GaAl$_{4}$As$_{3}$Sb$_{2}$ (R3m) by r2SCAN+SOC (remark: doubtful: it includes the strain energy of another functional's geometry) -> E$_{form}$ -0.43 eV per atom
CaSi2Al2 (P4/nmm) by HSE06 -> calculated bandgap 0.00 eV [experiment: CaSi2Al2 (CaSi2Al2 type, P-3m1): band gap = 0 eV (a metal, no gap)]
3R-CuInO$_{2}$ by PBE0 -> lowest ω$_{opt}$(Γ) (< 0 if imaginary) 126.2 cm^-1
BaCu$_{4}$As$_{2}$ (Cmmm) by optB86b-vdW -> calculated bandgap 0.00 eV
Ba2CuIn (Fm-3m) by PET-OMAD-S (machine-learned potential) -> E$_{form}$ -0.05 eV per atom
TiHfCN (Pmm2) by r2SCAN+SOC -> volume per atom 11.4 Å^3/atom
Ag2ScGaSe4 (I-4) by HSE06 -> density 5.054 g/cm^3, mean nearest-neighbour distance 2.503 angstrom, lattice parameter a 6.032 angstrom, length of lattice vector c 11.67 angstrom, average distance from the Sc site to its 4 nearest neighbors 2.578 angstrom
MgGeN$_{2}$ (R3m) by PET-OMat-S (machine-learned potential) (remark: doubtful: it includes the strain energy of another functional's geometry) -> E$_{form}$ -0.42 eV per atom
Sc$_{3}$CPb (Pm-3m) by PET-OMAD-S (machine-learned potential) -> volume per atom 18.3 Å^3/atom
L12 PtNi3 (Pm-3m), -1% biaxial strain in the (110) plane by PBEsol (remark: without LO-TO splitting) -> highest phonon wavenumber at q = 0 (without LO–TO splitting) 277 cm^-1
MgB$_{2}$GeN$_{4}$ (I-42m) by PBEsol (remark: without LO-TO splitting) -> highest phonon wavenumber at q = 0 (without LO–TO splitting) 924 cm^-1
Ga$_{2}$Al$_{3}$P$_{4}$As (Imm2), +2.4% biaxial strain parallel to (010), zero out-of-plane strain by TASK -> calculated minimum direct band gap 2.361 eV
ordered In$_{0.75}$Al$_{0.25}$Sb (Amm2) by r²SCAN -> calculated minimum direct band gap 0.442 eV
VP (P6$_{3}$/mmc), wurtzite starting geometry by MS2 -> volume per atom 16.6 Å^3/atom [experiment: volume = 13.62 Å³/atom (diffraction)]
Mg$_{3}$GeC$_{2}$N$_{6}$ (C2/m) by PBEsol (remark: doubtful: it relaxed to a cell whose proportions differ from the given one's by over 8%) -> orientationally averaged effective hole mass (harmonic average) 1.074 m0, shear modulus (VRH average) 23.29 GPa, isotropic Young's modulus in the Voigt–Reuss–Hill (VRH) scheme 63.80 GPa, largest normal-mode wavenumber at the simulation cell's Brillouin-zone center 2074 cm^-1, E$_{mix}$ (ref. MgCN$_{2}$ and MgGeN$_{2}$, both R-3m) 205.1 meV per atom, ν$_{VRH}$ 0.370
RbBe$_{2}$F$_{5}$ (C2) by TASK (remark: doubtful) -> orientationally averaged effective hole mass (harmonic average) 5.169 m0
MgFe$_{2}$O$_{3}$ (C2/m) by optPBE-vdW (remark: not the ground state; doubtful: it includes the strain energy of another functional's geometry) -> E$_{form}$ -1.66 eV per atom
HfGe$_{2}$ (Fddd) by r²SCAN -> lowest ω$_{opt}$(Γ) (< 0 if imaginary) 95.27 cm^-1
LiFeF$_{6}$ (R-3) by GW (G0W0@r2SCAN) -> calculated bandgap 5.47 eV
KAuBr$_{2}$ (P6$_{3}$/mmc) by PBEsol -> compression modulus 9 GPa
InAl5P6 (C222) by GFN1-xTB (tight binding) -> Debye temperature from elastic wave velocities 414.9 K
NaCd$_{2}$GaSe$_{4}$ (Pmn2$_{1}$) by PBEsol -> volume per atom 27.6 Å^3/atom
Cu$_{3}$AgCl$_{4}$ (I-42m) by MACE-MPA-0+D3(BJ) (machine-learned potential) -> volume per atom 20.6 Å^3/atom
Y$_{4}$ZnSi$_{3}$ (P4/mmm) by BLYP -> volume per atom 23.1 Å^3/atom